First-principles data

Y2GaAl4Si (Amm2, orthorhombic); HSE06; volume: 19.0 Å³ per atom
CdGa2O4 (P-42m, tetragonal); PBEsol (remark: without LO-TO splitting); highest zone-center phonon frequency: 658 cm⁻¹
Np3Se4 (I-43d, cubic), ε_[001] = +2.4%, uniaxial; r2SCAN; density of states within about 0.4 eV of the Fermi level: 0.562 states/eV per atom; spin polarisation near the Fermi level: 74.37 %; largest spin moment on one atom: 4.106 μB
CaRuCuSi2 (I-4m2, tetragonal), -1% (001) biaxial strain; r2SCAN; lattice constant a: 3.977 Å; lattice constant c: 10.21 Å; density: 5.363 g/cm³; mean distance to the nearest neighbour: 2.516 Å; shortest distance from Ru to its first shell of neighbours: 2.375 Å; longest distance from Ru to its first shell of neighbours: 2.375 Å
TiCoNi2 (P4/mmm, tetragonal), cell parameters taken from TiNi2Pd; PBEsol; longitudinal speed of sound in a polycrystal: 5.648 km/s; transverse speed of sound in a polycrystal: 3.292 km/s; elastic Debye temperature: 470.2 K
LuBiO4 (P2_1/c, monoclinic); HSE06; formation energy: -1.99 eV per atom
EuSe2 (P4/nmm, tetragonal), cell parameters taken from LaSe2; WC; density of states within about 0.2 eV of the Fermi level: 1.647 states/eV per atom; spin polarisation near the Fermi level: 85.74 %; largest spin moment on one atom: 6.502 μB
CoVO4 (Cmmm), +1% biaxial strain in the (100) plane; MS2; density of states within about 0.2 eV of the Fermi level: 0.271 states/eV per atom
TiMnO4 (P2_1/c, monoclinic), +1% (001) biaxial strain; r2SCAN; volume: 10.0 Å³ per atom
InAl2As2Sb (Cm, monoclinic), cell parameters taken from InAl2P2Sb; PET-OMAD-S (machine-learned potential); bulk modulus: 79 GPa
HfAlGe (Cmcm, orthorhombic), +0.75% (001) biaxial strain; r2SCAN; density of states within about 0.2 eV of the Fermi level: 0.397 states/eV per atom; energy relative to the unstrained cell: 0.880 meV/atom; mean in-plane stress, positive in tension: 1.172 GPa
Sc4As2SbSe (P2/m, monoclinic), +2.4% (001) biaxial strain; PET-OMat-S (machine-learned potential); volume: 22.5 Å³ per atom
V3Mo2 (R-3m), +3% uniaxial strain along [11-20], other dimensions held; PBEsol; density of states within about 0.2 eV of the Fermi level: 0.956 states/eV per atom; energy relative to the unstrained cell: 11.44 meV/atom; uniaxial stress, positive in tension: 8.350 GPa
MgAu2SiS2TeSe (Cc); PBEsol; density of states within about 0.4 eV of the Fermi level: 0.282 states/eV per atom
ZrGa2-type TiAl2; EAM (force field); volume: 17.1 Å³ per atom [measured: volume = 16.09 Å³/atom (diffraction)]
Ca2Pd6Ga (C2/m, monoclinic), ε_[100] = -1%, uniaxial; r2SCAN; lattice constant a: 9.611 Å; lattice constant b: 5.677 Å; lattice constant c: 6.126 Å; density: 8.087 g/cm³; mean distance to the nearest neighbour: 2.587 Å; shortest distance from Pd to its first shell of neighbours: 2.457 Å
ordered Sn0.8Ge0.2S0.8Se0.2 (R3m, rhombohedral); PBEsol; volume: 23.3 Å³ per atom
La3Sb2Te (P-3m1, trigonal); OFR2; formation energy: -1.58 eV per atom
Ag2PbSiO4 (I-4, tetragonal); GW (G0W0 from PBEsol); theoretical smallest direct gap: 2.410 eV
CdSb2S4 (R-3m); SCAN0; theoretical smallest direct gap: 2.033 eV
Ti4GaC2Se (P-6m2, hexagonal); LDA+U; density of states within about 0.2 eV of the Fermi level: 0.268 states/eV per atom
CaBi2TiO6 (R3, rhombohedral), pressure: 4 GPa; r2SCAN (remark: doubtful); hole mass (harmonic mean over directions): 2.077 m_e
PdPt2Ni8 (C2/m, monoclinic); HSE06; density of states within about 0.4 eV of the Fermi level: 0.333 states/eV per atom; spin polarisation near the Fermi level: -36.71 %; largest spin moment on one atom: 1.155 μB
AuPTe (Cm, monoclinic), [010] axis strained by +2.4%, remaining dimensions unchanged; HSE06; density of states within about 0.2 eV of the Fermi level: 0.210 states/eV per atom